Calculated properties

- Ge3Si3N8 (P31c), neutral Si vacancy, 28-atom supercell: DFT-r2SCAN (remark: doubtful) maximum local spin moment 0.720 μ_B
- ScZrCu2 (P4/mmm), (110) surface plane, 4.5 Å thick film: DFT-r2SCAN (remark: doubtful: it includes the strain energy of another functional's geometry) surface energy per unit area 1.5 J/m^2
- Zr2Nb3SiCN3 (Cm): MACE-MPA-0 (machine-learned potential) (remark: doubtful: it relaxed to a cell whose proportions differ from the given one's by over 8%) formation energy -0.9 eV/atom
- orthorhombic LaScO3 (Pnma): DFT-PBEsol cell volume per atom 13 Å³ per atom [experimental value: volume 13.31 Å³/atom (diffraction)]
- SnF4 (I4/mmm), two-dimensional crystal, layer number N = 1: DFT (LDA) electron affinity (EA) 6.8 eV
- rutile-type RuO2, (001) surface plane, 6.2 Å thick film: DFT-PBEsol electron work function 4.5 eV [experimental value: RuO2 (P42/mnm): work function 4.95 eV (uniformly oxidised above 600 C)]
- PtNiSi (P3m1), (11-20) surface plane, 7.8 Å thick film: PW91 (remark: doubtful: it includes the strain energy of another functional's geometry) surface energy per unit area 1.6 J/m^2
- ZrWCB (R3m), neutral W on the Zr site, 28-site supercell, all Δμ = 0 relative to the elemental phases: PET-OMat-S (machine-learned potential) energy of formation 2.0 eV